First-principles data

crystal  symmetry  system  functional  calculated band gap E_g [eV]  measured
Be2S3Zn  Cc  -  LC-ωPBE  8.90  -
AuTe2Y  P-3m1  with the lattice vectors of YAgTe2  PBEsol  0.00  -
Ge2O12Y5  C2/m  -2.4% [100] uniaxial strain  PBEsol  0.00  -
O8SSeTe2  Cm  -1.6% [100] uniaxial strain  HSE06  4.20  -
Au4Zn  I4/mmm  -  PBEsol  0.00  -
CdPbSSe  R3m  -  r2SCAN  1.22  -
Co3Pt  I4/mmm  -4.5% [001] uniaxial strain  AM05  0.00  -
AgCu  R-3m  +1.5% uniaxial strain along [0001]  HSE06  0.00  -
CoGeNiSc  F-43m  at a pressure of 15 GPa  PBEsol+DMFT  0.00  -
Sn4Cd2STe5  P3m1  on the lattice of Sn4Ge2STe5  HSE06  0.00  -
ilmenite-type zinc metagermanate  -  strained +1.5% in shear between [0001] and [1-100]  PBEsol  2.31  -
Al3As2GaPSb  Amm2  -  HSE06  1.30  -
Pd6Pt  C2/m  -  HSE06  0.00  -
F2GeO6P2  P-3  -  mBEEF  5.98  -
MnZnSc4Se8  F-43m  -  mBJ  1.09  -
RbBiS2  R-3m  -  TASK  2.42  band gap 1.36 eV (300 K, thermal gap)
Na2ScBiSe2S2  P2/m  +1% biaxial strain in the (001) plane  HSE06  2.38  -
BNi4Y  P6/mmm  +1% biaxial strain parallel to (0001), zero out-of-plane strain  SCAN  0.00  unstrained BNi4Y (P6/mmm): band gap 0 eV (a metal, no gap)
Ni3Pt4Sn  I4/mmm  ferromagnetically ordered  HISS  0.00  -
WCl6  P-31m  on the lattice of TcCl6  BEEF-vdW  1.62  -
MnMoNbV  P42/mmc  -  r2SCAN  0.00  -
CuMgO2  I4mm  -  vdW-DF3-opt2  0.00  -
CdMg2O4Sn  Pmm2  -  HSE06  0.66  -
CoCu3  Pm-3m  -  MN15-L  0.00  -